Computed values

DFT (PBE) run on rock-salt yttrium bismuthide finished: lattice constant a = 6.326 Å, theoretical density = 7.815 g/cc, mean nearest-neighbor separation = 3.163 Å, minimum interatomic distance = 3.163 Å [expt.: a = 6.256 Å (NaCl type)]
MACE-MPA-0 (machine-learned potential) run on rhombohedral AuPt in R-3m, rhombohedral, (10-10) slab, 4.1 Å film finished: specific surface energy = 1.18 J m⁻²
HSE06@PBE run on monoclinic Sn3S2Se4 in Cm, monoclinic (remark: doubtful: the step to a band edge, which was taken from another method's bands, may not hold here) finished: computed energy band gap = 1.18 eV
PBE+D3 run on monoclinic GeSiO4 in P21, monoclinic, (001) slab, 14.1 Å film finished: computed energy band gap = 2.93 eV
DFT (PBEsol) run on trigonal Hg2SSe in P3m1, trigonal, (11-20) slab, 4.3 Å film finished: mean nearest-neighbor separation = 2.462 Å, slab thickness between the outermost nuclei = 2.712 Å, minimum interatomic distance = 2.422 Å
DFT (PBEsol) run on Zr4CN3 in C2/m, (010) surface, 6.5 Å film finished: E_vac − E_F = 3.16 eV
RPBE run on willemite-II silicon nitride in I-43d, cubic, neutral missing N atom, 28-atom cell finished: total magnetization of the cell = 1 Bohr magnetons, largest single-site spin moment (m_max) = 0.197 Bohr magnetons
MACE-MPA-0 (machine-learned potential) run on Ac2O2BrCl in P4mm, Se substituting for Cl, 1 in 4 finished: ΔE_sub = 2.02 eV
vdW-DF-cx run on orthorhombic HfTiCrN3 in Imm2, orthorhombic finished: net spin moment = 0.35 Bohr magnetons per atom
PET-OMat-S+D3(BJ) (machine-learned potential) run on Al5Ga3Te2Se3S3 in P3m1 finished: bulk modulus K = 31 GPa
DFT (PBE) run on cuprostibite (dicopper antimonide), (001) slab, 12.3 Å film finished: mean density of states in a window of roughly ±0.2 eV centred on E_F = 0.404 states/eV per atom
optB88-vdW run on trigonal AlScP2 in P3m1, trigonal (remark: doubtful: it includes the strain energy of another functional's geometry) finished: ΔE_f = -0.84 eV per atom
DFT (PBEsol) run on tetragonal BiNa in P4/mmm, tetragonal, (110) slab, 4.8 Å film finished: E_vac − E_F = 2.90 eV
PBE+D3(BJ) run on 3R-WS2 in R3m, sheet, 5 layers (remark: doubtful) finished: E_vac − E_VBM = 5.15 eV [expt.: WS2 (R3m): ionisation energy 5.74 eV (film, 1 layer)]
HSE06@PBE run on gallium(II) selenide (GaSe), Te incorporated on the Se sublattice in a sheet, 1 in 18 (remark: doubtful) finished: E_vac − E_CBM = 3.39 eV
DFT (PBE) run on tetragonal ScLaTe in P4/nmm, tetragonal finished: mean density of states in a window of roughly ±0.2 eV centred on E_F = 0.908 states/eV per atom
DFT (PBE) run on magnesium metasilicate (MgSiO3), film, in (100) orientation,, about 12 Å thick (on the ordered crystal's own axes), with Se for the outermost O finished: E_vac − E_CBM = 3.14 eV
DFT (PBE) run on tetragonal AlBAs2 in P-4m2, tetragonal finished: computed energy band gap = 0.63 eV
DFT (PBEsol) run on LiCrPBr in P3m1, Se substituting for Br, 1 in 9 finished: lattice constant a = 3.532 Å, cell length c = 6.374 Å, ⟨d_NN⟩ (dopant site, 6-fold coordination) = 2.623 Å, change in average atomic volume = -0.886 %
r2SCAN+D3(BJ)-ATM run on 2H-tin(IV) sulfide finished: ΔE_f = -0.59 eV per atom [expt.: formation enthalpy -40 kcal/mol (berndtite)]
DFT (r2SCAN) run on FeB-type hafnium monosilicide, (100) slab, 13.6 Å film finished: mean nearest-neighbor separation = 2.553 Å, slab thickness between the outermost nuclei = 12.07 Å, minimum interatomic distance = 2.422 Å
PET-OMat-S (machine-learned potential) run on hexagonal Co3Ti3SiGe2 in P-6, hexagonal finished: G_Hill = 80.13 GPa, Hill Young's modulus E_H = 207.4 GPa, maximum zone-centre phonon frequency ω_max of the modelled cell = 404.9 1/cm, mixing enthalpy with respect to P31m TiCoGe and P31m TiCoSi = 3.800 meV/atom, Poisson's ratio (Voigt–Reuss–Hill average) = 0.294, longitudinal sound speed in the polycrystalline material = 6.387 km/s
DFT (LDA) run on monoclinic AlGa2In2P2As3 in Cm, monoclinic finished: V/N = 23.2 Å3/atom
DFT (PBE) run on MgCr2O4 in I41/amd finished: largest single-site spin moment (m_max) = 2.964 Bohr magnetons [expt.: ordered moment 1.63 μB (for Cr, neutron powder diffraction)]